Calculated properties

| compound | symmetry | method | volume [Å³ per atom] | measured |
|---|---|---|---|---|
| AuCrF3 | P1 | r2SCAN+U | 13.1 | - |
| Na2NiScO4 | No. 2 | r²SCAN | 10.7 | - |
| Zn2MoSiN4 | Pc | r²SCAN | 10.4 | - |
| Ba3MoS6 | No. 1 | r²SCAN | 28.3 | - |
| Tl2HgCd3Te5 | Cm | r2SCAN+rVV10 | 34.1 | - |
| ZnAl2S4 | No. 146 | r²SCAN | 27.0 | ZnAl2S4 (Fd-3m): volume = 17.88 Å³/atom (diffraction) |
| CaHf5Pd | No. 12 | r²SCAN | 23.0 | - |
| HfTi4V6O16 | No. 166 | r2SCAN+U | 11.6 | - |
| TiNbFe2 | No. 225 | GGA-PBEsol | 13.2 | - |
| Ba2BiCoO5 | No. 4 | r2SCAN+U | 16.9 | - |
| Ru2WO7 | No. 65 | r2SCAN+rVV10 | 12.7 | - |
| MgFeAg2 | No. 51 | r²SCAN | 16.3 | - |